{"compound": "RbOs₂O₆ beta-pyrochlore", "measured": "band gap = 0 eV (a metal, no gap)", "method": "r2SCANh", "computed band gap E_g [eV]": 0.0}
{"compound": "CsNbB₂O₆", "space_group": "Pmn2₁, #31", "method": "r²SCAN", "E_f [eV atom⁻¹]": -2.7}
{"compound": "cesium sodium bismuth chloride", "space_group": "Fm3̄m, #225", "measured": "optical gap = 3.42 eV (UV-vis absorption)", "method": "HSE06+D3", "computed band gap E_g [eV]": 4.7}
{"compound": "galena (lead(II) sulfide)", "space_group": "Fm3̄m, #225", "measured": "band gap = 0.4 eV (298 K)", "method": "SCAN", "computed band gap E_g [eV]": 0.7}